Calculated properties

At the HSE06@PBE level, matlockite (PbFCl) (P4/nmm) shows a calculated band gap of 4.44 eV. Experiment gives it an optical gap of 4.59 eV (single crystal, transmission edge). According to rev-vdW-DF2, Cd<sub>4</sub>SSe<sub>2</sub>Te (Pmm2, #25) has a calculated band gap of 0.00 eV. At the HSEsol level, ordered AlAs<sub>0.8</sub>Sb<sub>0.2</sub> (I-4m2, #119) (+1% equibiaxial strain in (001)) shows a calculated band gap of 1.76 eV. According to HSE06@PBE, 2H-SiC (P63mc) has a calculated band gap of 3.21 eV. In the lab, SiC (P63mc) shows a band gap of 3.33 eV (2H).